Computed values

Q: What does HSE06 give for MgTa₂O₆ (magnesium tantalate) [P4₂/mnm, No. 136]?
A: The volume is 11.4 Å³ per atom.
Measurements on it find a volume of 11.38 Å³/atom (diffraction).

Q: What does PBEsol give for K₂SeSO₅ [P1, No. 1]?
A: The shear modulus (Hill average) is 7.65 GPa, the Young's modulus (Hill average) is 19.97 GPa, the Poisson's ratio (Hill average) is 0.305, the longitudinal speed of sound in a polycrystal is 3.195 km/s and the transverse speed of sound in a polycrystal is 1.692 km/s.

Q: What does MACE-MPA-0+D3(BJ) (machine-learned potential) give for Al4SiGe3P4 [Cm] (-1% biaxial strain in the (001) plane)?
A: The volume is 20.7 Å³ per atom.

Q: What does PBEsol+DMFT give for WMn₂Ga [P4/mmm, No. 123]?
A: The largest lasting moment of a d shell in the paramagnet is 0.506 μB, the largest instantaneous moment of a d shell is 1.982 μB and the mass enhancement of the quasiparticles is 1.580.

Q: What does PBEsol give for Cs₂Li₂PtO₄ [C2/m, No. 12]?
A: The calculated band gap is 0.74 eV.

Q: What does rev-vdW-DF2 give for rhombohedral graphite (C) [R-3m]?
A: The volume is 8.7 Å³ per atom.
As measured, it has a volume of 8.74 Å³/atom (diffraction).

Q: What does PET-MAD-S 1.6 (machine-learned potential) give for Lu₂Si₂O₇ (lutetium pyrosilicate) [C2/m, No. 12]?
A: The mean lattice thermal conductivity at 300 K is 8.309 W/(m K) and the mean lattice thermal conductivity at 300 K with a single isotope of each element is 8.317 W/(m K).
In the lab, it shows a thermal conductivity of 4.4 W/(m K) (295 K).

Q: What does PBEsol give for Zr₄CuGa [I422, No. 97]?
A: The volume is 19.0 Å³ per atom.

Q: What does PBEsol give for ScTlSnBr₆ [P312, No. 149] (uniaxial strain ε = +0.75% along [1-100])?
A: The energy relative to the unstrained cell is 0.067 meV/atom and the uniaxial stress, positive in tension is 0.084 GPa.

Q: What does HISS give for Ga₇NP₃As₃ [R3m, No. 160]?
A: The calculated band gap is 0.31 eV.

Q: What does PBEsol give for ordered Sn₀.₅Ge₀.₅ [Pmma, No. 51] (remark: metallic, and in good metals electrons carry most of the heat; the lattice part leaves out scattering by electrons, so may be too high)?
A: The lowest optical phonon at the zone centre (negative if imaginary) is 45.44 cm⁻¹, the mean lattice thermal conductivity at 300 K is 16.12 W/(m K) and the mean lattice thermal conductivity at 300 K with a single isotope of each element is 16.91 W/(m K).

Q: What does PBEsol give for Pt (platinum) [I4/mmm, No. 139]?
A: The density of states within about 0.2 eV of the Fermi level is 1.091 states/eV per atom, the mean Fermi velocity is 6.730 10⁵ m/s, the Drude plasma energy (mean over directions) is 10.13 eV, the Drude plasma energy (in the basal plane) is 9.896 eV, the Drude plasma energy (along c) is 10.57 eV and the resistivity times mean free path, ρλ (mean over directions) is 3.821 10⁻¹⁶ Ω m².
When Pt (Fm-3m) is measured, the plasma energy is 6.6 eV (300 K, infrared Drude fit) and the plasma energy is 5.15 eV (Drude fit by eye to infrared optical constants). When Pt (fcc, Fm-3m) is measured, the plasma energy is 5.15 eV (optical).